Calculated properties

At the GGA-PBEsol level, Ba₃HfTi₂P₆ (C2/m) shows an aggregate compressional wave velocity V_P of 4.925 km s⁻¹, a transverse elastic wave velocity in the polycrystal of 2.755 km s⁻¹ and a Θ_D (elastic) of 324.0 K.
According to PET-OMat-S (machine-learned potential), CsLuS₂ (P6₃/mmc) has a V/N of 28.1 Å³ per atom.
At the r2SCAN+SOC level, Sr₂BiSbO₆ (R3̄) (at 4 GPa) shows a computed minimum direct band gap of 3.224 eV.
At the GGA-PBEsol level, TaNb₃N₄O₄ (Cm) (remark: without LO-TO splitting) shows an ω_max(Γ) of 919 1/cm.
At the RPA@PBEsol level, FeCo₅ (P6̄2m) (remark: doubtful: it includes the strain energy of another functional's geometry) shows a ΔH_mix from the P63/mmc end members Co and Fe of -7.347 meV per atom.
According to HSE06 hybrid DFT, Al₃PAsSb (C222) (same cell size and shape as Ga₃PAsSb) has a computed minimum direct band gap of 1.510 eV.
According to r2SCAN meta-GGA, HgTlInSnI4 (Cm) has a CBM effective mass of 0.32 m0.
At the optB88-vdW level, hexagonal-diamond germanium (P6₃/mmc) (+2.4% (112̄0) biaxial strain) shows a lowest ω_opt(Γ) (< 0 if imaginary) of 52.24 1/cm.
According to BEEF-vdW, Ca₃Mg (P6̄m2) has a DOS near E_F (about ±0.2 eV) of 1.276 states/eV per atom.
According to GGA-PBEsol, TiAlSb (P4/nmm) (on the lattice of TiGaSb) has a DOS near E_F (about ±0.2 eV) of 0.803 states/eV per atom, a direction-averaged Drude plasma frequency of 4.356 eV, a free-carrier plasma energy in the ab plane of 4.766 eV, an intraband plasma energy for polarisation parallel to the c axis of 3.389 eV, a product of resistivity and electron mean free path, averaged over directions of 10.92 10⁻¹⁶ Ω m² and an in-plane ρ_0 × λ (⊥ c) of 9.569 10⁻¹⁶ Ω m².
According to r2SCAN+D3(BJ), titanium nitride bromide (R3̄m) has a calculated density of 4.888 g/cm3, a mean nearest-neighbour distance of 2.248 Å, a lattice parameter a of 3.428 Å, a cell length c of 28.39 Å and an average distance from the Ti site to its 4 nearest neighbors of 2.011 Å.
At the DFT-LDA level, IrGa2 (Immm) shows an enthalpy of formation of -0.37 eV/atom.
According to GGA-PBEsol, copper selenophosphate (P4̄3m) (-0.5% (001) biaxial strain) has a lowest ω_opt(Γ) (< 0 if imaginary) of 57.11 1/cm.
According to GGA-PBEsol, Au₂SnIn (Fm3̄m) has a V/N of 20.8 Å³ per atom.
At the DFT-LDA level, V₂Ir₃Al (P4/mmm) shows a DOS near E_F (about ±0.2 eV) of 0.790 states/eV per atom.
According to GGA-PBEsol, MgCu₂SiTe₄ (I4̄2m) (remark: doubtful) has a CBM effective mass of 0.10 m0.
At the r2SCAN meta-GGA level, BaLa₂ZnSe₅ (I4/mcm) shows a lowest ω_opt(Γ) (< 0 if imaginary) of 54.61 1/cm, an orientationally averaged electronic relative permittivity ε_r,∞ of 7.139 and a long-wavelength index of refraction (isotropic average) of 2.672.
At the HSE06 hybrid DFT level, Lu₂AsBi (R3̄m) (+2.4% (0001) biaxial strain) shows a DOS near E_F (about ±0.2 eV) of 0.102 states/eV per atom, an E(ε) − E(0) of 11.16 meV per atom and an avg. in-plane stress (+ = tension) of 2.738 GPa.
According to MACE-MPA-0 (machine-learned potential), Al₄AsP₃ (Pmm2) has a Θ_D (elastic) of 479.1 K.
According to PET-OMAD-S (machine-learned potential), Ga₂SiTe (I4̄2d) has a V/N of 25.4 Å³ per atom.
According to SevenNet-l3i5 (machine-learned potential), indium orthoniobate (C2/m) has an enthalpy of formation of -2.15 eV/atom.
According to HSE06 hybrid DFT, In₃BP₃Sb (P3m1) (remark: without LO-TO splitting) has an ω_max(Γ) of 558 1/cm.
According to GGA-PBEsol, barium titanium oxide (Amm2) ([100], [001] shear strain component = +2.25%) has an E(ε) − E(0) of 1.839 meV per atom and a shear stress τ of 2.316 GPa.
According to HSE06 hybrid DFT, Sr2GeSe3 (P-3m1) has a computed band gap E_g of 2.14 eV.
At the GGA-PBEsol level, Mg2Hg4TeSe5 (Cm) shows a V/N of 28.9 Å³ per atom.
According to r2SCAN+D3(BJ), TaVPt6 (Cmmm) (+0.8% biaxial strain in the (001) plane) has a computed band gap E_g of 0.00 eV.
According to HISS, ilmenite-type zinc tin trioxide (R3̄) has a V/N of 11.2 Å³ per atom.
At the r2SCAN+rVV10 level, Cu₃BiSe₄ (I4̄2m) shows a V/N of 23.0 Å³ per atom.
At the r2SCAN+rVV10 level, NiAlP (F4̄3m) shows an enthalpy of formation of -0.56 eV/atom.
According to r2SCAN+rVV10, beta-Si3N4 (P63/m) (at 9 GPa) has a V/N of 10.0 Å³ per atom. When Si3N4 (P63/m) at ambient pressure is measured, the volume is 10.39 Å³/atom (150 K, diffraction).
At the DFT-LDA level, NbRhAl2 (P4/mmm) shows a V/N of 14.4 Å³ per atom.
According to PET-OMat-S (machine-learned potential), Y6AlGaN2 (Fm-3m) has an enthalpy of formation of -1.01 eV/atom.